First-principles data

CrWVO<sub>6</sub> (space group #113), +2.4% isotropic strain within the (001) plane; PBEsol; volume 10.6 Å³ per atom
TiNbRu<sub>2</sub> (space group #225); PET-MAD-S 1.6 (machine-learned potential); volume 15.4 Å³ per atom
tetrataenite (NiFe); MACE-MPA-0 (machine-learned potential); volume 11.4 Å³ per atom [measured: volume 11.49 Å³/atom (diffraction)]
PtPdSi2 (space group Pmn21); revPBE; volume 15.5 Å³ per atom
ordered Ge<sub>0.5</sub>SiSn<sub>0.5</sub>C (space group #8); PET-OMAD-S (machine-learned potential); volume 15.0 Å³ per atom
NaBrF (space group #139), external pressure of 1.5 GPa; PET-MAD-S 1.6 (machine-learned potential); volume 18.4 Å³ per atom
ordered In<sub>0.5</sub>Al<sub>0.5</sub>Sb (space group #166); LDA; volume 25.1 Å³ per atom
Zr<sub>2</sub>HfO<sub>6</sub> (space group #164), external pressure of 5 GPa; MACE-MPA-0 (machine-learned potential); volume 11.0 Å³ per atom
Li4H4SeSO10 (space group No. 1); PBEsol; volume 10.7 Å³ per atom
Pb<sub>7</sub>S<sub>4</sub>Se<sub>3</sub> (space group #166), R-3m ordered phase, 29% dissimilar pairs; PBE; volume 28.8 Å³ per atom
wurtzite CdSe (space group #186); PBEsol; volume 28.3 Å³ per atom [measured: volume 28.05 Å³/atom (diffraction)]
Sn2S3Se (space group Imm2), +1.5% biaxial strain in the (001) plane; PBEsol; volume 24.3 Å³ per atom
W<sub>2</sub>CoPt (space group #25); r2SCAN; volume 14.2 Å³ per atom
NiSO (space group #160); rev-vdW-DF2; volume 13.5 Å³ per atom
ordered W<sub>0.5</sub>Mo<sub>0.5</sub>S<sub>1.5</sub>Te<sub>0.5</sub> (space group #44), -2.25% isotropic strain within the (010) plane; PBE+D3(BJ); volume 18.5 Å³ per atom
Sn<sub>2</sub>WSiO<sub>8</sub> (space group #160), external pressure of 1 GPa; PBEsol; volume 26.2 Å³ per atom